crystal & space group & system & functional & remark & electron affinity [eV] & observed \\
\hline
Ga2Al3P2As3 & R3m & (11-20) surface, 5.9 Å film & PBEsol & - & 5.1 & - \\
bismuth(III) telluride & No. 166 & free-standing 2D crystal, 3-layer & HSE06@PBE & - & 4.3 & Bi2Te3 (R-3m): electron affinity = 5.2 eV \\
tin(IV) sulfide & No. 227 & (001)-oriented surface, thickness t = 5.2 Å & HSE06 & - & 4.3 & SnS2 (2H polytype, hexagonal layered, P-3m1): electron affinity = 4.16 eV (single crystal, (001) face, 300 K, IPES and XPS secondary electron cut-off) \\
CdHgSSe & No. 160 & (11-20)-oriented surface, thickness t = 8.5 Å & SCAN & - & 4.6 & - \\
aluminum nitride & No. 187 & free-standing 2D crystal, 4-layer & HSE06@PBE & doubtful & 3.0 & AlN (phase not stated): electron affinity = 1.9 eV (clean surface, approximate) \\
SiGe & No. 15 & (100)-oriented surface, 9.6-Å-thick slab passivated with hydrogen & PBEsol & - & 3.6 & - \\
half-Heusler TiNiSn & F-43m & (110) surface, 4.1 Å film & PBE & - & 4.0 & - \\
silicon & - & (111)-oriented surface, 9.5-Å-thick slab passivated with hydrogen & TPSS & - & 3.7 & - \\